Computed values

PBE+D3(BJ) gives InAlGa2P4(010) (Cm) (9.9 Å slab) (remark: doubtful: it includes the strain energy of another functional's geometry) a surface energy σ of 0.87 J/m².
PBEsol gives calcite CaCO3 (R-3c) a harmonic mean of the directional hole effective masses of 2.457 m_0.
PBE predicts that aluminum orthotantalate(010) (Pbcn) (5.6 Å slab) has an EA of 3.01 eV.
MACE-MPA-0+D3(BJ) (machine-learned potential) gives Al2NP (R3m) an elastic constant C44 of 52.39 GPa.
MACE-MPA-0 (machine-learned potential) predicts that MgCd4ZnSeS5 (Pm) has an atomic volume of 25.3 Å³/atom.
HSE06 predicts that wurtzite indium monoarsenide(10-10) (7.5 Å slab) has a computed band gap of 1.38 eV. Measurements on InAs (wurtzite, P63mc) find a band gap of 0.44 eV (nanostructure, 300 K, polarized photocurrent spectroscopy).
PBEsol gives neutral Si_Ge in GeSiO4 (Pmn21) (48-atom supercell, elemental reference states) a ΔEf of -3.11 eV.
PBEsol gives pseudobrookite magnesium dititanate(001) (5.0 Å slab) a VBM depth below vacuum of 6.00 eV.